First-principles data

Pb31GeSe32 (space group Pm-3m), no spin by r²SCAN+rVV10 → density ρ 8.15 g/cm^3, cohesive energy 3.57 eV/atom
Nb36Ga17SiC18 (space group P-6m2, hexagonal) by r2SCAN → rigidity modulus 112 GPa, elastic modulus (E) 280 GPa
Mn5Co3 (space group Cmmm, orthorhombic), (100) facet by RPBE → RPBE-calculated oxygen adsorption energy ΔE_O* -1.05 eV, RPBE-calculated carbon adsorption energy ΔE_C* 1.11 eV, RPBE adsorption energy difference E_ads(C) − E_ads(O) 2.16 eV
Ir2ZrSi (space group Cmcm, orthorhombic) by RPBE → RPBE-calculated hydrogen adsorption energy ΔE_H* -0.76 eV, ΔE_OH* (RPBE) -0.868 eV, RPBE adsorption energy of H relative to that of OH 0.11 eV
Pt2Ge (space group I4/mmm), (114) surface by r2SCAN → specific surface energy 1.28 J/m²
C3A (space group R3c, rhombohedral), neutral vacant O site (Va_O), O-rich chemical potentials by r2SCAN → energy of formation 6.26 eV
chalcopyrite magnesium silicon diphosphide (space group I-42d, tetragonal), start: r²SCAN by GW (G0W0@r²SCAN) → computed VBM–CBM gap 2.31 eV; vs observed: band gap 2.34 eV (chalcopyrite, UV-vis-NIR transmittance)
Ti3Zn2O (space group P4_132, cubic) by PBEsol → rigidity modulus 98 GPa, elastic modulus (E) 244 GPa